Task: estimate the r²SCAN result for TeO2 in Fdd2.
Answer: lowest Γ-point phonon frequency excluding acoustic modes (imaginary reported as negative) 141.5 cm-1, orientationally averaged electronic relative permittivity εr,∞ 4.397 and mean long-wavelength refractive index 2.097
Experimentally, TeO2 (alpha, tetragonal paratellurite, P41212) has an electronic permittivity of 5.38 (single crystal, along c, 300 K, FT-IR reflectance). Experimentally, TeO2 (phase not stated) has a refractive index of 2.26 (at 633 nm, circularly polarised light).

Task: estimate the r2SCAN+D3(BJ) result for In5N4 in R-3m (lattice parameters set to Sc5N4 values).
Answer: lowest Γ-point phonon frequency excluding acoustic modes (imaginary reported as negative) 61.45 cm-1

Q: What does GAM give for MgLa2Y in P4mm?
A: The lowest Γ-point phonon frequency excluding acoustic modes (imaginary reported as negative) is 69.13 cm-1.

Task: estimate the PET-OMat-S+D3(BJ) (machine-learned potential) result for GeSi4C4Sn in I-4.
Answer: lowest Γ-point phonon frequency excluding acoustic modes (imaginary reported as negative) 172.6 cm-1, average lattice thermal conductivity at 300 K 74.58 W m⁻¹ K⁻¹, κph(300 K) perpendicular to the c axis 76.75 W m⁻¹ K⁻¹, lattice thermal conductivity in the c direction at 300 K 70.24 W m⁻¹ K⁻¹ and directionally averaged lattice thermal conductivity at 300 K without isotope scattering 84.68 W m⁻¹ K⁻¹

Task: estimate the r²SCAN result for Sc3NiCu2 in Cmmm (+3% biaxial strain in (001), no Poisson relaxation).
Answer: lowest Γ-point phonon frequency excluding acoustic modes (imaginary reported as negative) 41.28 cm-1

Q: What does SG4 give for MgCd3S3Se in P3m1 (at 1 GPa)?
A: The lowest Γ-point phonon frequency excluding acoustic modes (imaginary reported as negative) is 30.69 cm-1.

Task: estimate the rVV10 result for B2BrI5 in Pm.
Answer: lowest Γ-point phonon frequency excluding acoustic modes (imaginary reported as negative) 28.80 cm-1

Task: estimate the GGA-PBEsol result for Ga3Al2P4Bi in R3m.
Answer: lowest Γ-point phonon frequency excluding acoustic modes (imaginary reported as negative) 26.24 cm-1

Task: estimate the r²SCAN result for SrNiSeO6 in P312.
Answer: lowest Γ-point phonon frequency excluding acoustic modes (imaginary reported as negative) 126.7 cm-1, orientationally averaged electronic relative permittivity εr,∞ 5.026 and mean long-wavelength refractive index 2.242

Q: What does r²SCAN give for CuAlS2 in P63/mmc?
A: The lowest Γ-point phonon frequency excluding acoustic modes (imaginary reported as negative) is 26.02 cm-1, the orientationally averaged electronic relative permittivity εr,∞ is 6.266 and the mean long-wavelength refractive index is 2.503.
Experiment gives CuAlS2 (chalcopyrite, I-42d) a refractive index of 2.4.

Task: estimate the r²SCAN result for LaAsO4 in I41/amd (lattice parameters set to InAsO4 values).
Answer: lowest Γ-point phonon frequency excluding acoustic modes (imaginary reported as negative) -205.6 cm-1, orientationally averaged electronic relative permittivity εr,∞ 3.562, mean long-wavelength refractive index 1.887 and Δn (ne − no) 0.038

Q: What does PET-OMat-S (machine-learned potential) give for TiW6Ga in Amm2?
A: The lowest Γ-point phonon frequency excluding acoustic modes (imaginary reported as negative) is 97.13 cm-1.

Q: What does r2SCAN+D3(BJ) give for BiN2F5 in Immm (under +2.4% shear between [010] and [100])?
A: The lowest Γ-point phonon frequency excluding acoustic modes (imaginary reported as negative) is 45.61 cm-1.

Q: What does GGA-PBEsol give for Mo2GeSi3 in C2?
A: The lowest Γ-point phonon frequency excluding acoustic modes (imaginary reported as negative) is 139.9 cm-1.

Q: What does GGA-PBEsol give for CdZn4SeTe4 in R3m (+2.4% equibiaxial strain in (10-10))?
A: The lowest Γ-point phonon frequency excluding acoustic modes (imaginary reported as negative) is 26.46 cm-1.

Q: What does rVV10 give for HgNO2 in P21/c?
A: The lowest Γ-point phonon frequency excluding acoustic modes (imaginary reported as negative) is 25.46 cm-1.

Task: estimate the HSE result for NbSi3CGe3 in Amm2.
Answer: lowest Γ-point phonon frequency excluding acoustic modes (imaginary reported as negative) -73.15 cm-1

Q: What does r²SCAN give for stannite Cu2ZnSiTe4 in I-42m?
A: The lowest Γ-point phonon frequency excluding acoustic modes (imaginary reported as negative) is 57.02 cm-1.

Q: What does HSE give for Rb2AuCl in Cmcm (+2.4% [010] uniaxial strain)?
A: The lowest Γ-point phonon frequency excluding acoustic modes (imaginary reported as negative) is 24.67 cm-1.

Q: What does PET-OMat-S (machine-learned potential) give for YZn3Cu2 in Cmmm?
A: The lowest Γ-point phonon frequency excluding acoustic modes (imaginary reported as negative) is 64.36 cm-1.

Q: What does PET-MAD-S 1.6 (machine-learned potential) give for Si4C3Ge in Pmm2 (+2% equibiaxial strain in (001))?
A: The lowest Γ-point phonon frequency excluding acoustic modes (imaginary reported as negative) is 164.1 cm-1.

Task: estimate the PET-OMat-S+D3(BJ) (machine-learned potential) result for BiInSb2S6 in Cm.
Answer: lowest Γ-point phonon frequency excluding acoustic modes (imaginary reported as negative) 49.34 cm-1

Q: What does HSE give for Sb4AlP4As in I-4m2 (lattice parameters set to In4AlP4As values)?
A: The lowest Γ-point phonon frequency excluding acoustic modes (imaginary reported as negative) is -100.9 cm-1.

Q: What does r²SCAN give for NbMoCu in P4/nmm?
A: The lowest Γ-point phonon frequency excluding acoustic modes (imaginary reported as negative) is 96.48 cm-1.

Task: estimate the r²SCAN result for NiAs-type IrSn in P63/mmc.
Answer: lowest Γ-point phonon frequency excluding acoustic modes (imaginary reported as negative) 102.7 cm-1

Task: estimate the AM05 result for Cs2MgH4 in I4/mmm (+1.6% uniaxial deformation along [100], cell otherwise fixed).
Answer: lowest Γ-point phonon frequency excluding acoustic modes (imaginary reported as negative) 59.12 cm-1

Q: What does GGA-PBEsol give for Hf2Sn in I4/mcm?
A: The lowest Γ-point phonon frequency excluding acoustic modes (imaginary reported as negative) is 34.49 cm-1, the phonon-induced electrical resistivity parallel to the basal plane at 300 K is 53.04 uOhm cm, the c-axis electron-phonon resistivity at 300 K is 27.41 uOhm cm, the electron-phonon coupling strength λ is 0.479 and the electron mean free path at 300 K is 6.819 nm.

Task: estimate the SevenNet-l3i5 (machine-learned potential) result for V5Al in Cmmm.
Answer: lowest Γ-point phonon frequency excluding acoustic modes (imaginary reported as negative) 123.0 cm-1

Q: What does r²SCAN give for Ca2CoZnO2Se2 in P3m1 (remark: not the ground state)?
A: The lowest Γ-point phonon frequency excluding acoustic modes (imaginary reported as negative) is 58.54 cm-1.

Q: What does r2SCAN+D3(BJ) give for YCa2SbO6 in R3?
A: The lowest Γ-point phonon frequency excluding acoustic modes (imaginary reported as negative) is 159.9 cm-1, the orientationally averaged electronic relative permittivity εr,∞ is 3.641, the mean long-wavelength refractive index is 1.908 and the Δn (ne − no) is -0.028.

Task: estimate the PET-OMat-S (machine-learned potential) result for HfZr2VN4 in I4/mmm (remark: not the ground state).
Answer: lowest Γ-point phonon frequency excluding acoustic modes (imaginary reported as negative) -92.05 cm-1

Task: estimate the HSE result for NbTaAl2 in Cmmm.
Answer: lowest Γ-point phonon frequency excluding acoustic modes (imaginary reported as negative) 103.3 cm-1